Crystal & Symmetry & Case & Method & Remark & Result & measured \\
\hline
SnGe4Si & P3m1 & - & PET-MAD-S 1.6 (machine-learned potential) & without LO-TO splitting & highest-frequency Γ mode without LO–TO splitting 378 cm-1 & - \\
hafnium titanate & - & (100)-oriented film, ~12 Å thick, indexed on the ordered crystal's axes & HSEsol & - & computed bandgap 5.20 eV & - \\
trigonal Ge$_2$Sb$_2$S$_5$ & P$\bar{3}$m1, #164 & - & r²SCAN+rVV10 & - & electron band mass 0.24 mₑ & - \\
monoclinic Cd$_2$HgCl$_6$ & C2/m, #12 & - & PBEsol+D3(BJ) & - & harmonic average of the effective mass of holes over crystal directions 1.544 mₑ & - \\
trigonal W$_3$MoSSe$_7$ & P3m1, #156 & Re at the W position (Re$_{\mathrm{W}}$) (site 3 of 3), 1 out of 9 & DFT (LDA) & doubtful & total spin magnetic moment of the cell 0.005 μB; largest atomic spin magnetic moment 0.001 μB & - \\
(010)-oriented orthorhombic TaNbAsP surface & Imm2, #44 & 8.5 Å thick & DFT-PBEsol & - & surface energy σ 2.84 J/m² & - \\
monoclinic Bi$_2$Sb$_2$STe$_5$ & Pm, #6 & ultrathin sheet, number of layers: 1 & PBE+D3 & doubtful & E$_{vac}$ − E$_{CBM}$ 4.53 eV & - \\
monoclinic TaMoS$_4$ & Cm, #8 & - & optB88-vdW & - & heat of formation -1.19 eV atom⁻¹ & - \\
(010)-oriented monoclinic VMoH surface & Cm, #8 & 7.9 Å thick & AM05 & - & vacuum work function 3.51 eV & - \\
rhombohedral Ga$_2$TeS & R3m, #160 & ultrathin sheet, 4-layer-thick film & SCAN & doubtful & E$_{vac}$ − E$_{CBM}$ 5.71 eV & - \\
rutile (titanium dioxide) & - & - & Buckingham (force field) & - & V/N 10.1 Å³ per atom & volume = 10.40 Å³/atom (diffraction) \\
Al3Ni2 & - & (0001) film, about 10 Å thick, with Ti for the outermost Al & DFT-PBEsol & - & mean nearest-neighbour (NN) spacing 2.404 angstrom; separation of the outermost nuclei along the surface normal 8.183 angstrom; separation between a replacement atom and the closest atom in the rest of the thin film 2.362 angstrom & - \\
Ta$_3$AlC$_2$ MAX phase & - & neutral C on the Al site (C$_{\mathrm{Al}}$), 48-atom host supercell & DFT-PBEsol & - & mean density of states in a window of roughly ±0.4 eV centred on E$_F$ 0.247 states/eV per atom & - \\
monoclinic Mn$_2$P$_2$As$_3$BrCl$_2$ & Cm, #8 & - & vdW-DF-cx & doubtful: it includes the strain energy of another functional's geometry & enthalpy of mixing ΔH$_{mix}$ from the P31m end members Mn$_2$P$_2$As$_3$Cl$_3$ and Mn$_2$P$_2$As$_3$Br$_3$ 1.226 meV/atom & - \\
CuO & P42/mmc & neutral Cu vacancy, 32-atom cell, Cu-rich & DFT-PBEsol & doubtful & defect formation energy 1.41 eV & - \\
InGaN2 & Pmc21 & - & DFT-PBEsol & - & V/N 13.3 Å³ per atom & - \\
monoclinic Pt$_3$SSe$_5$ & Cm, #8 & ultrathin sheet, number of layers: 1 & PBE+D3(BJ) & - & mean nearest-neighbour (NN) spacing 2.476 angstrom; separation of the outermost nuclei along the surface normal 2.766 angstrom; cell parameter a 3.673 angstrom; unit-cell parameter b 19.09 angstrom & - \\
(001)-oriented B1 yttrium antimonide surface & - & 9.2 Å thick & DFT-PBEsol & - & surface energy σ 0.65 J/m² & - \\
trigonal bismuth telluroiodide & P3m1, #156 & ultrathin sheet, number of layers: 1 & PBE+D3(BJ) & doubtful & E$_{vac}$ − E$_{CBM}$ 3.92 eV & - \\
orthorhombic Mg$_3$ZnO$_4$ & Pmmm, #47 & - & DFT-PBEsol & - & heat of formation -2.42 eV atom⁻¹ & - \\
(010)-oriented orthorhombic TaWSi$_4$ surface & Cmmm, #65 & 4.0 Å thick & DFT-r2SCAN & - & mean density of states in a window of roughly ±0.2 eV centred on E$_F$ 0.922 states/eV per atom & - \\
(010)-oriented orthorhombic gold(III) sulfide surface & Fdd2, #43 & 10.6 Å thick & PBE+D4 & - & ionization energy 5.19 eV & - \\
α-quartz GeO2 & P3221 & - & PBE+D3(BJ) & doubtful: it includes the strain energy of another functional's geometry & heat of formation -1.64 eV atom⁻¹ & formation enthalpy = -551 kJ/mol (hexagonal, 298 K) \\
Pd & Fm-3m & - & DFT-PBE & - & mean density of states in a window of roughly ±0.2 eV centred on E$_F$ 2.177 states/eV per atom; ⟨v$_F$⟩ 2.760 10⁵ m/s & - \\
(010)-oriented monoclinic TaVF surface & Cm, #8 & 4.6 Å thick & DFT (LDA) & - & computed bandgap 0.00 eV & - \\
Sn2Ge5Si5 & Pm & - & optB86b-vdW & - & computed gap between the highest occupied and lowest unoccupied levels 0.000 eV & - \\
tetragonal In$_6$P$_3$As$_2$Sb & P$\bar{4}$m2, #115 & neutral missing In atom (v$_{\mathrm{In}}$) (site 3 of 3), 24-atom host supercell & DFT-PBEsol & doubtful & total spin magnetic moment of the cell 0.351 μB; largest atomic spin magnetic moment 0.033 μB & - \\
monoclinic Hf$_6$Co$_3$NiSi$_6$ & Cm, #8 & - & optB88-vdW & doubtful: it includes the strain energy of another functional's geometry & enthalpy of mixing ΔH$_{mix}$ from the Cmcm end members Hf$_3$Co$_2$Si$_3$ and Hf$_3$Ni$_2$Si$_3$ 0.954 meV/atom & - \\
SrZn2As2 & P-3m1 & Te substituting for As, 1 in 12 & DFT (LDA) & doubtful: it includes the strain energy of another functional's geometry & substitution energy 0.57 eV & - \\
tetragonal ScInN$_2$ & P$\bar{4}$m2, #115 & - & PBE0 & doubtful: it includes the strain energy of another functional's geometry & enthalpy of mixing ΔH$_{mix}$ from the F$\bar{4}$3m end members ScN and InN -4.791 meV/atom & - \\
(11$\bar{2}$0)-oriented wurtzite zinc sulfide surface & - & 7.7 Å thick & PBE+D3 & - & computed smallest direct gap 2.671 eV & bulk ZnS (2H, P63mc): band gap = 3.91 eV (2 K, gap at Gamma) \\
rhombohedral Ge$_2$RhVTe$_6$ & R3, #146 & ultrathin sheet, number of layers: 1 & PBE+D3(BJ) & - & mean density of states in a window of roughly ±0.2 eV centred on E$_F$ 0.552 states/eV per atom; near-E$_F$ spin polarization 86.00 %; largest atomic spin magnetic moment 1.956 μB & - \\